Computed values

Q: What does rev-vdW-DF2 give for SrTiO3 (strontium titanate) (space group P4mm, #99)?
A: The volume is 12.0 Å³ per atom.
In the lab, SrTiO3 (Pm-3m) shows a volume of 11.91 Å³/atom (diffraction).

Q: What does r²SCAN give for Ba2SrTi3O9 (space group Cmmm) (at 12 GPa)?
A: The calculated band gap is 2.33 eV.

Q: What does GGA-PBE give for Ga3 In1 N4 (space group Amm2, #38)?
A: The lattice constant a is 3.302 Å, the lattice constant b is 6.620 Å, the lattice constant c is 9.381 Å, the density is 6.154 g/cm³, the mean distance to the nearest neighbour is 1.991 Å and the shortest distance from N to its first shell of neighbours is 1.940 Å.

Task: estimate the GGA-PBEsol result for Al1 Bi2 Co1 O6 (space group R3, #146).
Answer: density 9.164 g/cm³, mean distance to the nearest neighbour 1.995 Å, lattice constant a 5.368 Å, lattice constant c 13.07 Å and mean distance from the Co site to its 6 nearest neighbours 1.920 Å